{"formula": "Hf3 Se7 Ta1 Te1", "sg": "P3m1", "case": "V_{Se}⁰ (site 7 of 7), 36-atom supercell, referenced to the pure elements", "xc": "DFT-PBE", "remark": "doubtful: it includes the strain energy of another functional's geometry", "defect formation energy [eV]": 3.25}
{"formula": "rutile-type silica (110) surface", "case": "film 15.0 angstroms in thickness", "experimental value": "SiO2 (amorphous): ionisation energy = 9.4 eV", "xc": "hybrid DFT (HSE06)", "ionization potential [eV]": 9.21}
{"formula": "Hf1 O4 Sn1 (100) surface", "sg": "Cmmm", "case": "film 10.3 angstroms in thickness", "xc": "DFT-PBE", "electron affinity [eV]": 6.23}
{"formula": "Hf3 O8 Zr1", "sg": "P4̄m2", "case": "V_{Hf}⁰ (site 1 of 2), simulation box of 48 atoms", "xc": "DFT (r2SCAN)", "net spin moment of the cell [μB]": 4, "largest spin moment on one atom [μB]": 0.636}
{"formula": "zincblende aluminum nitride (110) surface", "case": "film 12.4 angstroms in thickness", "experimental value": "AlN (P63mc): ionisation energy = 9.5 eV (air-exposed epitaxial film, unchanged after sputter and anneal, synchrotron ARUPS)", "xc": "DFT-PBEsol", "ionization potential [eV]": 5.72}
{"formula": "TlIn", "sg": "Imma", "case": "(110) surface, 8.4 Å film", "experimental value": "bulk TlIn (phase not stated): band gap = 0 eV (a metal, no gap)", "xc": "PW91", "calculated band gap [eV]": 0.00}
{"formula": "Ag2 Ba1 Se4 Sn1 (010) surface", "sg": "I222", "case": "film 11.6 angstroms in thickness", "xc": "DFT-PBE", "mean distance to the nearest neighbour [Å]": 2.652, "distance between the film's outermost nuclei [Å]": 10.88, "shortest distance between two atoms [Å]": 2.535}
{"formula": "Al2 Ga1 (001) surface", "sg": "Immm", "case": "film 13.0 angstroms in thickness", "xc": "DFT (r2SCAN)", "work function [eV]": 4.28}
{"formula": "As5 Ga2 In4 P1", "sg": "P3m1", "case": "Si_{As} (site 2 of 5), 1 out of 15", "xc": "DFT-PBEsol", "lattice constant a [Å]": 4.170, "lattice constant c [Å]": 20.56, "mean distance from the doped site to its 4 nearest neighbours [Å]": 2.541, "change in volume per atom [%]": -0.330}
{"formula": "indium bismuthide (110) surface", "sg": "F4̄3m", "case": "film 19.4 angstroms in thickness", "xc": "DFT-PBE", "work function [eV]": 4.14}
{"formula": "BaSrAlNbO6", "sg": "I4/mmm", "xc": "DFT (r2SCAN)", "remark": "doubtful: the cell and its end members may not have kept one structure", "energy of mixing from Sr2AlNbO6 and Ba2AlNbO6 in the P4/mmm structure [meV/atom]": 6.400}
{"formula": "rocksalt lead sulfide", "experimental value": "bulk modulus = 58.6 GPa (295 K, Voigt-Reuss-Hill average of measured elastic constants)", "xc": "PET-OMat-S (machine-learned potential)", "bulk modulus [GPa]": 49}